We ran GGA-PBE on a neutral Se-on-S antisite in Zn2SSe [R3m] (28-atom cell) and found that its calculated widest gap near the Fermi level is 1.373 eV and its calculated gap between filled and empty levels is 1.373 eV.
We ran HSE on monoclinic HfS8Sn3 [Cm] and found that its calculated widest gap near the Fermi level is 1.134 eV and its calculated gap between filled and empty levels is 1.134 eV.
We ran GGA-PBEsol on a H_i[0] center in hexagonal C2SiTi [P6_3mc] (cell size N_atoms = 32) and found that its calculated widest gap near the Fermi level is 1.014 eV and its calculated gap between filled and empty levels is 0.000 eV.
When KMgP [P4/nmm] is calculated with HSE, the calculated widest gap near the Fermi level is 2.606 eV and the calculated gap between filled and empty levels is 2.606 eV.
When a Se_I center (4-fold site) in hexagonal BaI2 [P-62m] (5.56% Se substitution) is calculated with HSE06+D3(BJ), the calculated widest gap near the Fermi level is 1.939 eV, the calculated gap between filled and empty levels is 1.832 eV, the net spin moment of the cell is 1 μB and the largest spin moment on one atom is 0.434 μB.
We ran HSE06@PBE on trigonal BrI3Sn2 [P3m1] and found that its calculated widest gap near the Fermi level is 2.273 eV and its calculated gap between filled and empty levels is 2.273 eV.
We ran HSE06@PBE on rhombohedral ClCs2F [R-3m] (biaxially strained by -1.2% in the ordered crystal's own (0001) plane) and found that its calculated widest gap near the Fermi level is 6.539 eV and its calculated gap between filled and empty levels is 6.539 eV.
We ran r²SCAN on InGaP2 [Cm] and found that its calculated widest gap near the Fermi level is 0.808 eV and its calculated gap between filled and empty levels is 0.808 eV. As measured, InGaP2 (phase not stated) has a band gap of 1.83 eV (p-type).
When anti-Ruddlesden-Popper Ca4OSb2 [I4/mmm] is calculated with HSE06+D3(BJ), the calculated widest gap near the Fermi level is 1.627 eV and the calculated gap between filled and empty levels is 1.627 eV.
We ran PBE0 on monoclinic AlN4Sc3 [C2/m] and found that its calculated widest gap near the Fermi level is 2.072 eV and its calculated gap between filled and empty levels is 2.072 eV.
We ran HSE on a P_S center in wurtzite SZn [P6_3mc] (12.5% P substitution) (remark: doubtful: the moment doesn't fit the electron count, so bands are partly filled on this k-mesh) and found that its calculated widest gap near the Fermi level is 2.364 eV, its calculated gap between filled and empty levels is 0.000 eV, its net spin moment of the cell is 0.850 μB and its largest spin moment on one atom is 0.232 μB. As measured, undoped SZn (2H, P63mc) has a band gap of 3.91 eV (2 K, gap at Gamma).
When an O_i[0] center in monoclinic MgO3Zn2 [P2_1] (cell size N_atoms = 24) is calculated with HSE06@PBE, the calculated widest gap near the Fermi level is 3.399 eV and the calculated gap between filled and empty levels is 3.399 eV. When MgO3Zn2 (alloy, P63mc) is measured, the band gap is 3.99 eV (film, optical transmission).
We ran PBE+D3(BJ) on rhombohedral Al8AsP4Sb3 [R3m] and found that its calculated widest gap near the Fermi level is 0.580 eV and its calculated gap between filled and empty levels is 0.580 eV.
When an In_Ga center in a sheet of GaTe (1 of 18 replaced) is calculated with optB88-vdW, the calculated widest gap near the Fermi level is 1.618 eV and the calculated gap between filled and empty levels is 1.618 eV.
When rhombohedral Al5GaN6 [R3] is calculated with GGA-PBE, the calculated widest gap near the Fermi level is 3.596 eV and the calculated gap between filled and empty levels is 3.596 eV.
We ran PBEsol0 on Cd6ZnS7 [R3] and found that its calculated widest gap near the Fermi level is 3.035 eV and its calculated gap between filled and empty levels is 3.035 eV.
We ran GGA-PBE on a Mg_Cu center in cuprite Cu2O (25% Mg substitution) and found that its calculated widest gap near the Fermi level is 0.535 eV and its calculated gap between filled and empty levels is 0.000 eV. When undoped Cu2O (cuprite, Pn-3m) is measured, the band gap is 2.0 eV.
We ran GGA-PBE on a Ga_i[0] center in monoclinic Al2GaInN4 [Cm] (cell size N_atoms = 32) (remark: doubtful: the moment doesn't fit the electron count, so bands are partly filled on this k-mesh) and found that its calculated widest gap near the Fermi level is 1.200 eV and its calculated gap between filled and empty levels is 0.000 eV.
We ran GGA-PBE on monoclinic GaInO3 [Cm] and found that its calculated widest gap near the Fermi level is 1.161 eV and its calculated gap between filled and empty levels is 1.161 eV. As measured, GaInO3 (β-Ga2O3 type, C2/m) has a band gap of 3.3 eV (approximate).
When As substituting for Ge (site 2 of 2) in GeSi6 [Cm] (1 in 6) is calculated with SCAN (remark: doubtful: the k-points may have missed a band edge, or a crossing of bands), the calculated widest gap near the Fermi level is 0.794 eV and the calculated gap between filled and empty levels is 0.000 eV.
When a Hf_Ti center (site 2 of 2) in monoclinic KLaO6Ti2 [Cm] (1 of 6 replaced) is calculated with HSE, the calculated widest gap near the Fermi level is 3.823 eV and the calculated gap between filled and empty levels is 3.823 eV.
We ran GGA-PBE on a Va_Ti[0] center in tetragonal O4TiZr [I-4m2] (cell size N_atoms = 30) and found that its calculated widest gap near the Fermi level is 1.575 eV and its calculated gap between filled and empty levels is 1.367 eV. As measured, undoped O4TiZr (alloy, Pbcn) has a band gap of 3.65 eV (diffuse reflectance at room temperature).
We ran r²SCAN on rhombohedral CdTe2Zn [R3m] and found that its calculated widest gap near the Fermi level is 1.218 eV and its calculated gap between filled and empty levels is 1.218 eV.
When a Hf_Pt[0] center in a sheet of HfPtS6Zr (cell size N_atoms = 36) is calculated with HSE06@PBE, the calculated widest gap near the Fermi level is 2.022 eV and the calculated gap between filled and empty levels is 2.022 eV.
When a Va_Ca[0] center in orthorhombic Ca2O4Pb [Pbam] (cell size N_atoms = 28) is calculated with HSE, the calculated widest gap near the Fermi level is 1.320 eV, the calculated gap between filled and empty levels is 0.628 eV, the net spin moment of the cell is 2 μB and the largest spin moment on one atom is 0.666 μB. Experimentally, undoped Ca2O4Pb (orthorhombic, Pbam) has a band gap of 2.94 eV (powder).
We ran HSE03 on cubic K2O6SbTa [Fm-3m] and found that its calculated widest gap near the Fermi level is 4.093 eV and its calculated gap between filled and empty levels is 4.093 eV.
When a Zr_i[0] center in tetragonal Hf3O8Zr [I-42m] (cell size N_atoms = 24) is calculated with GGA-PBE, the calculated widest gap near the Fermi level is 1.899 eV and the calculated gap between filled and empty levels is 0.767 eV.
When cubic InN4Sc3 [Pm-3m] is calculated with GGA-PBEsol, the calculated widest gap near the Fermi level is 0.286 eV and the calculated gap between filled and empty levels is 0.286 eV.
We ran DFT-LDA on a Ca_i[0] center in trigonal As2Be2Ca [P-3m1] (cell size N_atoms = 45) and found that its calculated widest gap near the Fermi level is 0.446 eV and its calculated gap between filled and empty levels is 0.000 eV.
When a Va_S[0] center in cubic Hg4S3Te [P-43m] (cell size N_atoms = 32) is calculated with GGA-PBEsol, the calculated widest gap near the Fermi level is 0.458 eV and the calculated gap between filled and empty levels is 0.458 eV.
We ran PBEsol0 on monoclinic Al3GaO6 [Cm] and found that its calculated widest gap near the Fermi level is 6.493 eV and its calculated gap between filled and empty levels is 6.493 eV. In experiments on Al3GaO6 (alloy, R-3c), the band gap is 7.88 eV (film, XPS energy-loss onset).
When a P_O center (next to 3 Sn) in trigonal O4SnZr [P-3m1] (1 of 16 replaced) is calculated with DFT-LDA, the calculated widest gap near the Fermi level is 1.388 eV and the calculated gap between filled and empty levels is 0.000 eV.